Calculated properties

Crystal  Space group  System  Theory  Remark  Result  experiment
GeSeTe  Immm  at 3 GPa  r2SCAN+D3(BJ)  -  length of lattice vector a 3.679 Å; b-axis length 7.478 Å; length of lattice vector c 12.05 Å; calculated density 5.593 g/cm3; average nearest-neighbour interatomic distance 2.455 Å; shortest Te–neighbor distance in the first coordination shell 2.578 Å  GeSeTe (α) at ambient pressure: density 5.6 g/cm³
MgNi5Sn  P4/mmm  -  DFT (r2SCAN)  -  V/N 13.3 Å^3/atom  -
IrO6Sr3  Fm-3m  at the lattice parameters of Ba3IrO6  hybrid DFT (HSE06)  -  magnetic moment per atom 0.30 μB/atom  -
BaKO6Ta2  Fm-3m  -  DFT (r2SCAN)  -  compression modulus 203 GPa  -
Pb2Te3Zn  Immm  -  r2SCAN+rVV10  -  E_f -0.36 eV atom⁻¹  -
In3LiP2Te2  P-4m2  -  DFT (LDA)  -  second-order elastic constant C13 33.64 GPa; second-order elastic constant C33 56.76 GPa; second-order elastic constant C44 13.24 GPa; isotropic Poisson ratio (VRH) 0.337; polycrystalline longitudinal sound velocity 3.655 km/s; transverse sound velocity vt of the polycrystalline aggregate 1.813 km/s  -
Ag2GeS3SeSr  P21  -  B1WC  -  calculated direct band gap 1.281 eV  -
CaAuBi  P63/mmc  at 8 GPa  WC  doubtful: it relaxed to a cell whose proportions differ from the given one's by over 8%  V/N 22.7 Å^3/atom  CaAuBi (F-43m) at ambient pressure: volume 26.80 Å³/atom (diffraction)
Al3U  Pm-3m  uniaxial strain ∥ [001]: +1.5%  DFT (r2SCAN)  not the ground state  average DOS within approximately ±0.2 eV of the Fermi level 0.654 states/eV per atom; spin polarisation of the electronic states near the Fermi level 39.02 %; highest spin moment of any atom 2.237 μ_B; strain-induced change in total energy 2.006 meV/atom; uniaxial stress σ (positive in tension) 2.208 GPa  -
TiNb3Co7Al  R3m  -  PET-OMat-S (machine-learned potential)  -  lowest zone-centre optic mode frequency (negative when imaginary) 20.48 cm-1  -
ordered Pd4Te0.5S0.5  P-4  [110]–[001] shear strain: +4.5%  DFT (r2SCAN)  -  average nearest-neighbour interatomic distance 2.427 Å; shortest Pd–neighbor distance in the first coordination shell 2.368 Å; longest Pd–neighbour distance in the first coordination sphere 2.572 Å  -
GaO4Ta  P1  -  DFT (PBEsol)  -  calculated band gap 3.03 eV  GaO4Ta (P2/c): band gap 4.61 eV (powder, diffuse reflectance)
BaIn  I4/mmm  -  hybrid DFT (HSE06)  -  E_f -0.49 eV atom⁻¹  -
Sr2Pd3ZnGe4  P-4m2  +1% uniaxial strain along [001], other dimensions held  r2SCAN+SOC  -  average DOS within approximately ±0.2 eV of the Fermi level 0.433 states/eV per atom; strain-induced change in total energy 0.834 meV/atom; uniaxial stress σ (positive in tension) 1.221 GPa  -
F7K3Si  P4/mbm  -  SevenNet-l3i5 (machine-learned potential)  -  V/N 15.7 Å^3/atom  -
AgGe2Ti  P4/nmm  -  DFT (PBEsol)  -  compression modulus 121 GPa  -
Al4SiC4  P63mc  at 3 GPa  hybrid DFT (HSE06)  -  calculated band gap 1.96 eV  Al4SiC4 (hexagonal wurtzite-type Al4SiC4, P63mc) at ambient pressure: band gap 2.5 eV (phase modulated spectroscopic ellipsometry)
HfPd3  Pm-3m  -  DFT (r2SCAN)  -  calculated density 13.12 g/cm3; average nearest-neighbour interatomic distance 2.813 Å; length of lattice vector a 3.979 Å; average of the 12 shortest interatomic distances from the Hf site 2.813 Å  -
CSi7  Pm  -  PET-OMat-S (machine-learned potential)  -  V/N 17.5 Å^3/atom  -
Ba2CdO3  I4/mmm  at the lattice parameters of Sr2CdO3  hybrid DFT (HSE06)  doubtful  hole effective mass mh* harmonically averaged over directions 0.847 mₑ  -
FeSeTe  P2/m  -  SCAN+rVV10  -  E_f -0.21 eV atom⁻¹  -
Pb7SSe5Te  R3m  uniaxial strain ∥ [0001]: -1.5%  optPBE-vdW  -  calculated direct band gap 0.468 eV  -
NTaTi  P4/nmm  -  OFR2  -  E_f -0.92 eV atom⁻¹  -
La3NbO7  Cmcm  +1.6% uniaxial strain along [010]  hybrid DFT (HSE06)  -  calculated direct band gap 4.642 eV; strain-induced change in total energy 1.516 meV/atom; uniaxial stress σ (positive in tension) 2.208 GPa  -